Simulation summary

PbSi7 in Cm
functional: HSE06
calculated min. direct gap: 0.737 eV

hafnium diselenide (HfSe2) in R-3m
functional: GW (G₀W₀@HSE06)
calculated min. direct gap: 2.642 eV
expt.: HfSe2 (1T, P-3m1): smallest direct gap = 2.02 eV (reflectivity)

Cs2NaAlH6 in Fm-3m
functional: HSE06
calculated min. direct gap: 3.592 eV

BeO in P42/mnm, +2.4% biaxial strain in the (100) plane, other dimensions held
functional: TASK
calculated min. direct gap: 9.117 eV
expt.: unstrained BeO (P63mc): band gap = 10.6 eV

NaH3N3C3O3Cl in R3m
functional: evGW@r2SCAN
calculated min. direct gap: 9.620 eV

K2MgSnSe4 in I-4
functional: HSE06
calculated min. direct gap: 2.813 eV

In2GaAl2P5 in I-4m2, +0.75% shear strain between [110] and [001]
functional: RS-DDH
calculated min. direct gap: 2.192 eV

Ag2Cu2TiTe4 in I-42m
functional: r2SCAN0
calculated min. direct gap: 2.619 eV